HfZr2CN2 (space group C2), +3.6% uniaxial strain along [010] | LDA | density of states within about 0.4 eV of the Fermi energy 0.278 states/eV per atom
In2Al4N5Sb (space group P3m1) | optB88-vdW | density of states within about 0.4 eV of the Fermi energy 0.113 states/eV per atom
rhombohedral ScSbSe2Te (space group R3m) | PET-OMAD-S+D3(BJ) (machine-learned potential) (remark: without LO-TO splitting) | maximum zone-center phonon frequency (no LO-TO splitting) 261 cm^-1
monoclinic Cs2LiCo3F12 (space group C2/m) | PBE+U | total magnetic moment per atom 0.22 μ_B/atom
tetradymite-type Sb2SeTe2, +1.5% shear, axes [11-20] and [0001] | PBE+D3(BJ) | lowest optical phonon frequency at Γ (imaginary shown as negative) 47.74 cm^-1
orthorhombic TaMo2 (space group Fmmm) | LDA (VWN) | calculated electronic band gap 0.00 eV
hexagonal Li2AgP (space group P6_3/mmc) | PBE | density of states within about 0.2 eV of the Fermi energy 0.069 states/eV per atom
orthorhombic Zn3CTe (space group Pmmm), pressure: 4 GPa | LDA | maximum distance from Te to its first-shell neighbors 2.659 Å | volume change -3.910 %
B2NSb (space group P3m1) | PBEsol | density 5.556 g/cm^3 | avg. NN distance rNN 1.778 Å | lattice parameter along the a axis 3.175 Å | unit cell dimension c 5.387 Å | avg. NN distance at the Sb site (4 neighbors) 2.179 Å
orthorhombic Au7Ag (space group Pmmm) | PW91 | N(EF) 0.285 states/eV per atom
Ge2SbGaTe5 (space group P3m1), +1.2% uniaxial strain along [0001] | r2SCAN | density of states within about 0.2 eV of the Fermi energy 0.272 states/eV per atom
monoclinic TiMo2SnSe8 (space group C2/m), -1% [001] uniaxial strain | PBEsol | maximum distance from Sn to its first-shell neighbors 2.745 Å | mean strain normal to the load axis 0.218 %
cubic spinel CuCr2O4 | r2SCAN | max. atomic spin moment ms 2.786 μB [expt.: CuCr2O4 (Fddd): ordered moment 2.61 μB (for Cr, 2 K, neutron powder diffraction)]
monoclinic Ga4AsSb2P (space group Pm) | PBE | lowest optical phonon frequency at Γ (imaginary shown as negative) 39.94 cm^-1
trigonal Ta4WS8 (space group P-3m1) | LDA | density of states within about 0.4 eV of the Fermi energy 0.474 states/eV per atom
orthorhombic BaPbSn2O6 (space group Amm2) | HSE06@PBE | calculated Eg (direct) 3.414 eV